Calculated properties

With LDA, we obtain for Be1 Hg1 S2 (P3m1, no. 156) a formation energy per atom of -0.60 eV per atom.
With vdW-DF-cx, we obtain for Nb1 Ru3 Ta2 (P4/mmm, no. 123) (remark: doubtful: it includes the strain energy of another functional's geometry) a formation energy per atom of -0.27 eV per atom.
Measurements on Pt3Sn (Pm-3m) find a formation enthalpy of -200 kJ/mol (give or take 0.022, at 298 K, by direct calorimetry). Calculations on L12 Pt3Sn with PBE yield a formation energy per atom of -0.38 eV per atom.
With PET-OMAD-S (machine-learned potential), we obtain for La3 Li1 (Pm-3m, no. 221) a formation energy per atom of 0.00 eV per atom.
Experimentally, HfNi2Al (Fm-3m) has a formation enthalpy of -232.8 kJ/mol (high-temperature direct synthesis calorimetry). Calculations on Heusler HfNi2Al (Fm-3m, no. 225) with TPSS (remark: doubtful: it includes the strain energy of another functional's geometry) yield a formation energy per atom of -0.63 eV per atom.